In experiments on unstrained Sc2O3 (Ia-3), the volume is 11.92 Å³/atom (diffraction). Calculations on scandia [R3m, no. 160] (-1% [1-100] uniaxial strain) with PBEsol yield a mean atomic volume of 12.0 Å³/atom.
Calculations on Ga2InN2As [P3m1, no. 156] (P = 6 GPa) with PBEsol yield a crystal density of 6.714 g/cm^3, an average nearest-neighbor distance ⟨dNN⟩ of 2.041 Å and a mean distance between the nitrogen site and the 4 closest atoms of 1.939 Å.
With PBE, we obtain for Na3NbSe4 [I-43m, no. 217] (remark: doubtful) a total (electronic + ionic) dielectric constant of 15.3.
Calculations on zinc-blende gallium(III) arsenide [F-43m, no. 216] (+2% equibiaxial strain in (110)) with bond-order (force field) yield a strain energy per atom of 8.219 meV/atom and an average in-plane stress (σxx + σyy)/2 (tensile > 0) of 2.846 GPa.
With r2SCAN, we obtain for InGa2As3 [Imm2, no. 44] (P = 0.5 GPa) a calculated bandgap of 0.57 eV.
Measurements on YScO3 (perovskite, Pnma) find a density of 4.931 g/cm³ (from unit-cell volume). Calculations on yttrium scandate [P3m1, no. 156] with PBE yield a crystal density of 4.794 g/cm^3, an average nearest-neighbor distance ⟨dNN⟩ of 2.172 Å, a cell length a of 3.543 Å, a unit-cell parameter c of 5.795 Å and a mean distance between the yttrium site and the 7 closest atoms of 2.348 Å.
With PBEsol, we obtain for cubic ETO (remark: doubtful) a near-Fermi-level density of states (DOS, window half-width ≈ 0.2 eV) of 0.747 states/eV per atom and an electron spin polarization in an energy window around EF of 74.00 %.
With EAM (force field), we obtain for C16 Zr2Ni [I4/mcm, no. 140] (+3% equibiaxial strain in (100)) a strain energy per atom of 8.140 meV/atom and an average in-plane stress (σxx + σyy)/2 (tensile > 0) of 2.458 GPa.